DFT results

Within HSE06, Mg2Pd3In (R-3m) is found to have a lowest optical phonon frequency at Γ (imaginary shown as negative) of -37.17 cm^-1.
AlB4N5 (R3m, rhombohedral) was studied in PBEsol+D4, where its electron effective mass equals 0.50 m_e.
CoPdCu2N (P4/mmm, tetragonal) was studied in PBEsol (remark: without LO-TO splitting), where its top zone-centre optical mode equals 684 cm^-1.
Within r2SCAN, RbCN (Pmmn, orthorhombic) (with the lattice vectors of KCN) is found to have a theoretical lowest direct band-gap energy E_dir of 5.688 eV.
LiPd2Sn (Fm-3m, cubic) (with the lattice vectors of ZrPd2Sn) was studied in HSE06 (remark: without LO-TO splitting), where its top zone-centre optical mode equals 279 cm^-1.
CuSnO2 (P63/mmc) was studied in PBEsol, where its c13 equals 95.51 GPa, its c33 equals 355.7 GPa, its c44 equals 34.66 GPa, its Hill-averaged Poisson ratio equals 0.367, its polycrystalline longitudinal elastic wave velocity v_l equals 5.298 km/s and its polycrystalline shear wave velocity equals 2.428 km/s.
Within PET-MAD-S 1.6 (machine-learned potential), Li2InAlSe3S (Cm, monoclinic) is found to have a formation energy of -1.2 eV per atom.
La2GaNiB2N2 (P-4m2, tetragonal) was studied in SCAN, where its cell volume per atom equals 14 Å3/atom.
CsCuSi2 (P42/mmc, tetragonal) was studied in r2SCAN, where its cell volume per atom equals 48 Å3/atom.
Within HSE06, SrHfAu2 (P4/mmm, tetragonal) is found to have a lowest optical phonon frequency at Γ (imaginary shown as negative) of 66.33 cm^-1.
Within PET-OMat-S (machine-learned potential), TaHfWMo (F-43m, cubic) (remark: without LO-TO splitting) is found to have a top zone-centre optical mode of 185 cm^-1.
Within LDA, Cu2MnSiSe4 (I-42m, tetragonal) (+1.6% biaxial (001) strain at constant perpendicular cell length) is found to have a maximum atom-resolved spin moment of 4.110 Bohr magnetons.
Within HISS+SOC, IrGe2 (P6/mmm, hexagonal) is found to have a lowest optical phonon frequency at Γ (imaginary shown as negative) of -112.3 cm^-1.
Ag2HgGeS2Se2 (Fmm2, orthorhombic) was studied in MVS, where its electron effective mass equals 0.15 m_e.
Ba4N2HI (R-3m, rhombohedral) was studied in PBEsol (remark: without LO-TO splitting), where its top zone-centre optical mode equals 705 cm^-1.
Zr3Pd4Bi2As2 (I-42m, tetragonal) was studied in PET-OMAD-S (machine-learned potential), where its cell volume per atom equals 22 Å3/atom.
Within sX-LDA, K2PdH2 (I4/mmm, tetragonal) is found to have a cell volume per atom of 19 Å3/atom.
Within PET-OMat-S (machine-learned potential), Ca2Rh3Al (R-3m) is found to have a cell volume per atom of 18 Å3/atom.
HgZn4Se2Te3 (R3m) was studied in PBEsol, where its lowest optical phonon frequency at Γ (imaginary shown as negative) equals 22.56 cm^-1.
Within PET-OMat-S (machine-learned potential), TiSb2 (titanium diantimonide) (I4/mmm, tetragonal) is found to have a cell volume per atom of 22 Å3/atom. Experiment gives TiSb2 (I4/mcm) a volume of 21.42 Å³/atom (293 K, diffraction).
Within HISS+SOC, La3RhZn2 (P4/mmm, tetragonal) is found to have a density of states within about 0.4 eV of the Fermi energy of 0.665 states/eV per atom.
Y2Ga3Al3 (Pmmm, orthorhombic) was studied in HSE06 (remark: doubtful: the k-mesh, or the interpolation on it, may be too coarse), where its density of states within about 0.2 eV of the Fermi energy equals 0.375 states/eV per atom.
Within optB88-vdW, Ag2TeI6 (R-3, rhombohedral) is found to have a formation energy of -0.5 eV per atom.
beta-zirconium monosilicide (Cmcm, orthorhombic) (+1.2% [010] uniaxial strain) was studied in PBEsol, where its density of states within about 0.2 eV of the Fermi energy equals 0.281 states/eV per atom, its mean magnitude of the group velocity on the Fermi surface equals 5.031 10⁵ m/s, its strain energy equals 2.398 meV/atom and its uniaxial stress (tension positive) equals 3.690 GPa.
Within optB88-vdW, Mo2RuAl (P4mm, tetragonal) is found to have a density of states within about 0.2 eV of the Fermi energy of 0.822 states/eV per atom and a mean magnitude of the group velocity on the Fermi surface of 2.999 10⁵ m/s.
Within r2SCAN+D3(BJ), Hf2TaSe4Te2 (P3m1, trigonal) is found to have a cell parameter a of 3.732 Å, a lattice constant c of 19.28 Å, a mass per unit volume of 7.918 g/cc, an average nearest-neighbor distance of 2.687 Å, a minimum first-shell distance around Hf of 2.637 Å and a longest Hf–X distance (X = first-shell neighbor) of 2.862 Å.
BeCdSe2 (Pmn21) was studied in PBEsol (remark: without LO-TO splitting), where its top zone-centre optical mode equals 518 cm^-1.
Sr3Al2As4 (C2/c, monoclinic) was studied in HSE06, where its theoretical energy gap equals 1.8 eV.
Within PET-MAD-S 1.6+D3(BJ) (machine-learned potential), MgAs4 (P21/c) is found to have a bulk elastic modulus of 44 GPa.
LaCO3F (P-62m) (+2.4% shear strain between [0001] and [11-20]) was studied in r2SCAN, where its static k value equals 13.
Within PBEsol, WP (I41md) is found to have a room-temperature resistivity of 26 micro-ohm cm. In experiments on WP (orthorhombic MnP-type (B31), Pnma), the resistivity is 40 μΩ cm (single crystal, 295 K, four-probe resistivity).
Within r2SCAN+SOC, Ti3NbN (Pm-3m) is found to have a theoretical energy gap of 0.0 eV.